Computed values

In6S7 (P21/m) / hybrid DFT (HSE06) / net magnetic moment μ 0.0 Bohr magnetons per atom
tetragonal Ge$_{3}$O$_{8}$Pt (P$\bar{4}$2$_{1}$m) / DFT (r2SCAN) / heat of formation -1.5 eV atom⁻¹
orthorhombic NbO$_{5}$V (Pnma), Cu interstitial defect (Cu$_{i}$) / DFT (r2SCAN) (remark: may include the filling of a band) / binding energy of a single interstitial Cu atom -1.09 eV
monoclinic S$_{17}$W$_{9}$ (C2/m) / r2SCAN+rVV10 / volume per atom 19 Å³/atom
trigonal InSe (P3m1) / r2SCAN+rVV10 / ρ$_{calc}$ 5.26 g/cm3 / energy relative to the most stable decomposition products 142 meV/atom / E$_{coh}$ per atom 3.19 eV atom⁻¹ [observed: InSe (rhombohedral, R3m): density 5.59 g/cm³]
Ca5Si3 (P63/mcm), (0001) surface / DFT (r2SCAN) / E$_{surf}$ 0.6 J m-2
tetragonal Fe$_{2}$Ga$_{4}$GeNi$_{8}$Ti(110) slab (P4/mmm) / DFT (r2SCAN) (remark: on the TiNi4Ga2Ge side of (110), N next to Ti, H to Ni and Ti) / NH$_{3}$ dissociation barrier relative to the adsorbed molecule at the r2SCAN level 1.03 eV / NH$_{3}$ dissociation TS energy (r2SCAN) -0.35 eV
CsCuNpS3 (Cmcm) / DFT (r2SCAN) / ρ$_{calc}$ 5.52 g/cm3 / energy relative to the most stable decomposition products -123 meV/atom / E$_{coh}$ per atom 4.53 eV atom⁻¹
monoclinic InO$_{8}$V$_{3}$ (P2$_{1}$/m) / DFT (r2SCAN) / shear modulus 14 GPa / modulus of elasticity in tension 35 GPa
rhombohedral MgO$_{13}$Te$_{6}$ (R$\bar{3}$) / DFT (r2SCAN) / clamped-ion permittivity ε$_{∞}$ computed with the r2SCAN functional 4.74
orthorhombic CaCl$_{4}$Cs$_{2}$ (Pbam) / a hybrid's calculation of manganese's light (HSE06 ΔSCF on r2SCAN+U's structure, scaled to measurement) / emission energy E$_{em}$ of Mn²⁺ 2.01 eV
orthorhombic InLaS$_{3}$SeSr (Pnma) / r2SCAN+rVV10 / volume per atom 25 Å³/atom